Simulation summary

PBEsol run on tetragonal YSc2AlN4 (space group I-4m2, no. 119) finished: hole eff. mass (directional harmonic avg.) = 0.324 m_e
GFN1-xTB (tight binding) run on cubic LiCuTi4S8 (space group F-43m, no. 216), -1% uniaxial strain along [111] finished: mean density of states in a window of roughly ±0.4 eV centred on E_F = 0.920 states/eV per atom, strain energy per atom = 0.419 meV per atom, σ (uniaxial, tension positive) = -0.863 GPa
GFN1-xTB (tight binding) run on 2H-SiC (space group P63mc), +2% biaxial strain in the (0001) plane finished: average volume per atom = 11.7 Å^3/atom; vs experiment: unstrained SiC (P63mc): volume = 10.34 Å³/atom (diffraction)
PBE+D3(BJ) run on TiPBr (space group P3m1) finished: cell length a = 3.491 Å, lattice parameter c = 5.893 Å, ρ = 4.239 g cm⁻³, mean distance to the closest neighbouring atom = 2.483 Å, shortest Ti nearest-neighbour distance = 2.382 Å, first-shell Ti bond distance (max.) = 2.683 Å
PBE run on trigonal LaBiS3 (space group P3m1, no. 156) (remark: doubtful) finished: hole eff. mass (directional harmonic avg.) = 0.402 m_e
PBEsol run on CuSn4 (space group Ccce) finished: cell length a = 6.289 Å, lattice parameter b = 11.82 Å, lattice parameter c = 6.278 Å, ρ = 7.662 g cm⁻³, mean distance to the closest neighbouring atom = 2.754 Å
Tersoff (force field) run on trigonal Ge3Si5 (space group P3m1, no. 156), -2% biaxial strain in the (0001) plane finished: average volume per atom = 20.3 Å^3/atom
Stillinger-Weber (force field) run on Cd3S2Se (space group Cm), -1.5% biaxial strain in the (100) plane finished: strain energy per atom = 4.398 meV per atom, average in-plane stress (tensile positive) = -1.855 GPa
PBEsol run on rhombohedral Al2S3 (space group R-3c, no. 167) finished: cell length a = 6.030 Å, lattice parameter c = 16.32 Å, ρ = 2.911 g cm⁻³, mean distance to the closest neighbouring atom = 2.373 Å; vs experiment: density = 2.36 g/cm³ (γ)
PBE run on tetragonal Y4Pd4GaBi (space group P4/m, no. 83) finished: ρ = 7.909 g cm⁻³, mean distance to the closest neighbouring atom = 2.847 Å
LDA (VWN) run on hexagonal PbGe (space group P63mc, no. 186), +1.5% biaxial strain in the (11-20) plane finished: calculated bandgap energy = 0.00 eV
PBE+rVV10L run on hexagonal WMo2ReS8 (space group P-6m2, no. 187) finished: mean density of states in a window of roughly ±0.4 eV centred on E_F = 0.253 states/eV per atom
rVV10 run on GaAlB2P4 (space group Pmm2) finished: calculated minimum direct band gap = 1.424 eV
PBE run on rhombohedral W3Mo (space group R-3m, no. 166), +2% biaxial strain in the (0001) plane finished: mean density of states in a window of roughly ±0.2 eV centred on E_F = 0.507 states/eV per atom, average v_F = 7.424 10⁵ m/s, strain energy per atom = 19.79 meV per atom, average in-plane stress (tensile positive) = 9.697 GPa
PET-OMat-S (machine-learned potential) run on HfPdSi2 (space group Pmc21) finished: average volume per atom = 16.3 Å^3/atom
LDA run on L12 Pt3Ni (space group Pm-3m, no. 221) (remark: doubtful) finished: magnetization M = 0.25 μ_B/atom
PBEsol run on delafossite LuAgO2 (space group R-3m), +1.5% uniaxial strain along [11-20], other dimensions held (remark: without LO-TO splitting) finished: ω_max(Γ) = 610 cm⁻¹
PET-OMat-S (machine-learned potential) run on trigonal AgPtCu (space group P3m1, no. 156) finished: minimum optical phonon frequency ω_min at the Γ point (imaginary modes negative) = 65.01 cm⁻¹
HSE06@PBE run on tetragonal MgZnO2 (space group P-4m2, no. 115), -0.75% biaxial strain in the (001) plane finished: calculated minimum direct band gap = 3.604 eV; vs experiment: MgZnO2 (alloy, P63mc): band gap = 4.5 eV (film)
PBE+D3(BJ) run on BiTe (space group P-3m1), +0.8% biaxial strain in the (0001) plane finished: average volume per atom = 33.9 Å^3/atom; vs experiment: unstrained BiTe (P-3m1): volume = 33.94 Å³/atom (diffraction)
SevenNet-0 (machine-learned potential) run on trigonal TiCrC (space group P3m1, no. 156) finished: minimum optical phonon frequency ω_min at the Γ point (imaginary modes negative) = 235.2 cm⁻¹
PET-OMat-S (machine-learned potential) run on layered R-3m LiMnO2 (remark: not the ground state) finished: average volume per atom = 9.5 Å^3/atom; vs experiment: LiMnO2 (Pmmn): volume = 9.24 Å³/atom (diffraction)
EAM (force field) run on L12 AgAu3 (space group Pm-3m) finished: average volume per atom = 16.8 Å^3/atom
PBE run on trigonal PtCu2 (space group P-3m1, no. 164), +1.5% biaxial strain in the (0001) plane finished: mean density of states in a window of roughly ±0.2 eV centred on E_F = 0.387 states/eV per atom, average v_F = 7.837 10⁵ m/s, strain energy per atom = 5.883 meV per atom, average in-plane stress (tensile positive) = 4.495 GPa